1. monoclinic Na2TlInBr4 (#10), ε_[100] = -1.5%, uniaxial: DFT (r2SCAN) energy relative to the unstrained cell 0.355 meV/atom, uniaxial stress, positive in tension -0.241 GPa
2. double perovskite Ba2ScTaO6 (Fm-3m): DFT (r2SCAN) lowest optical phonon at the zone centre (negative if imaginary) 112.7 cm⁻¹, mean electronic relative permittivity 4.552, long-wavelength refractive index (mean over directions) 2.134, birefringence (extraordinary less ordinary index) 0.000
3. Cd4GeS5 (I4/mmm), on the lattice of Cd4SnS5: r2SCAN+SOC density of states within about 0.2 eV of the Fermi level 0.035 states/eV per atom
4. tetragonal Ca4SbTe2Cl (#139): PET-MAD-S 1.6 (machine-learned potential) lowest optical phonon at the zone centre (negative if imaginary) -26.57 cm⁻¹
5. cubic FeIr7 (#225), 5 GPa: DFT (LDA) (remark: not the ground state; doubtful) density of states within about 0.2 eV of the Fermi level 1.124 states/eV per atom
6. tetragonal ScGa2AlN4 (#82): MACE-MPA-0 (machine-learned potential) bulk modulus 159 GPa
7. monoclinic TaAlSeCl4 (#5): DFT-PBEsol lowest optical phonon at the zone centre (negative if imaginary) 32.76 cm⁻¹
8. rhombohedral AlZn3 (#166): vdW-DF-cx (remark: doubtful: the cells may differ in a second way, such as a distortion that only some of them made, so their differences needn't come from the stated change) lowest optical phonon at the zone centre (negative if imaginary) 101.1 cm⁻¹
9. monoclinic Sn4Se7S (#8): DFT (r2SCAN) (remark: doubtful: it includes the strain energy of another functional's geometry) formation energy -0.43 eV/atom
10. CoNi2In2 (P3m1): DFT-PBEsol density 8.863 g/cm³, mean distance to the nearest neighbour 2.469 Å, lattice constant a 4.065 Å, lattice constant c 5.314 Å, mean distance from the Ni site to its first shell of neighbours 2.608 Å
11. rhombohedral CaS (#160): GW (G0W0 from r2SCAN) calculated band gap 4.54 eV; vs observed: CaS (Fm-3m): band gap = 4.43 eV (roughly, an indirect gap between Γ and X, at an unstated temperature)
12. IrGe2 (Pnnm): LDA (VWN) density of states within about 0.4 eV of the Fermi level 0.418 states/eV per atom
13. Al4NP2Sb (P-4m2): DFT-PBEsol formation energy -0.42 eV/atom
14. tetragonal Pd8SiGe3 (#107): hybrid DFT (HSE06) volume 15.2 Å³/atom
15. triclinic Au2InSn7 (#1): DFT-PBEsol bulk modulus 62 GPa
16. Ta2V3CN4 (P3m1): DFT-PBEsol phonon-limited resistivity at 300 K 32.9 μΩ cm
17. monoclinic Hf3ZrO8 (#10): DFT-PBEsol static dielectric constant 30.3
18. NbAu4 (I4/m), -2.4% uniaxial strain along [001]: vdW-DF-cx calculated band gap 0.00 eV
19. rhombohedral Ca2Pd3Si (#166): HISS (remark: without LO-TO splitting) highest zone-center phonon frequency 262 cm-1
20. tetragonal LaTi2PdRh (#107): hybrid DFT (HSE06) elastic constant C33 138.9 GPa, elastic constant C44 24.07 GPa, Poisson's ratio (Hill average) 0.361, longitudinal speed of sound in a polycrystal 4.646 km/s, transverse speed of sound in a polycrystal 2.169 km/s, elastic Debye temperature 266.8 K
21. rhombohedral Y4InAl2N7 (#160): DFT-PBEsol mean electron effective mass 0.39 m_e
22. CaLaRu2Sn2 (P4mm), +4.5% biaxial strain in the (001) plane: MACE-MPA-0 (machine-learned potential) volume 26.3 Å³/atom
23. Fe2RuAl3 (P4/mmm): DFT-PBEsol transverse speed of sound in a polycrystal 4.051 km/s, elastic Debye temperature 583.4 K
24. Si4S7O (P1): MS1 (remark: doubtful: it includes the strain energy of another functional's geometry) formation energy -0.85 eV/atom
25. InGa2AlP4 (P-4m2), -0.5% biaxial strain in the (001) plane: revM06 calculated smallest direct gap 3.414 eV
26. Ta2W2Ag (I4/mmm): DFT (r2SCAN) lowest optical phonon at the zone centre (negative if imaginary) 96.80 cm⁻¹
27. tetragonal CeSnO4 (#123), (001) biaxial strain, ε = -4.5%: SevenNet-l3i5 (machine-learned potential) energy relative to the unstrained cell 68.61 meV/atom, mean in-plane stress, positive in tension -19.50 GPa
28. monoclinic Sc8LiMg3 (#8): DFT-PBEsol volume 22.8 Å³/atom
29. cubic NbW3 (#225): hybrid DFT (HSE06) calculated band gap 0.00 eV
30. Rb3Al2GaBi3H3 (R3), +3% uniaxial strain along [1-100]: DFT-PBEsol energy relative to the unstrained cell 3.302 meV/atom, uniaxial stress, positive in tension 1.272 GPa
31. trigonal NaSi (#156): DFT (LDA) volume 24.8 Å³/atom; vs observed: NaSi (C2/c): volume = 24.23 Å³/atom (293 K, diffraction)
32. rhombohedral BiSb (#160): hybrid DFT (HSE06) volume 33.6 Å³/atom